DFT results

TASK gives COSe (space group R3m) (+4.5% biaxial strain in (101̄0), no Poisson relaxation) (remark: doubtful) a harmonic mean of the directional hole effective masses of 3.682 mₑ.
r2SCAN predicts that Li2ZnGeS4 (space group Ama2) has a harmonic mean of the directional hole effective masses of 0.768 mₑ.
AK13 gives MgZn₅S₄Se₂ (space group P3m1) (at a pressure of 3 GPa) a harmonic mean of the directional hole effective masses of 0.593 mₑ.
rev-vdW-DF2 gives C₇H₈N₄O (space group P2₁) a harmonic mean of the directional hole effective masses of 2.738 mₑ.
mBEEF predicts that CsBaP (space group P4/nmm) (remark: doubtful) has a harmonic mean of the directional hole effective masses of 1.323 mₑ.
LDA gives GeSi₅ (space group P3̄m1) (remark: doubtful: the gap is so narrow that the bands may be inverted) a harmonic mean of the directional hole effective masses of 0.181 mₑ.
TASK gives CsK₃S₂ (space group P4̄m2) a harmonic mean of the directional hole effective masses of 2.499 mₑ.
TASK gives CdGeIn₂O₅ (space group P3m1) a harmonic mean of the directional hole effective masses of 1.787 mₑ.
PBEsol gives coesite (silica) (space group C2/c) (-2.4% uniaxial deformation along [001], cell otherwise fixed) a harmonic mean of the directional hole effective masses of 3.364 mₑ, an E_strained − E_unstrained of 3.468 meV per atom and a uniaxial stress (tension positive) of -3.494 GPa.
PBEsol predicts that ZnHfO₃ (space group R3̄) (at a pressure of 6 GPa) (remark: doubtful) has a harmonic mean of the directional hole effective masses of 1.549 mₑ.
EV93 gives Cs2LiNF6 (space group Fm-3m) (at 6 GPa) (remark: doubtful) a harmonic mean of the directional hole effective masses of 4.063 mₑ.
rVV10 predicts that C7H5Bi (space group Pc) has a harmonic mean of the directional hole effective masses of 0.541 mₑ.
HSE06+D3 predicts that C₆H₄INO₂ (space group P1̄) (at a pressure of 1.5 GPa) (remark: doubtful: two programs disagree under rVV10) has a harmonic mean of the directional hole effective masses of 1.371 mₑ.
mBJ gives γ-nickel orthosilicate (under uniaxial strain of -1.5% in the [111] direction) a harmonic mean of the directional hole effective masses of 1.596 mₑ and a maximum local spin moment of 1.780 μB. When Ni2SiO4 (Pnma) is measured, the ordered moment is 2.08 μB (for Ni, the larger of two sites' moments, at 2 K, by neutron diffraction, on a powder).
SCAN+rVV10 gives ZrSnPtS₆ (space group P3̄1c) a harmonic mean of the directional hole effective masses of 1.309 mₑ.
r2SCAN+D4 predicts that C9H8BrNO2 (space group P-1) (at 6 GPa) has a harmonic mean of the directional hole effective masses of 0.802 mₑ.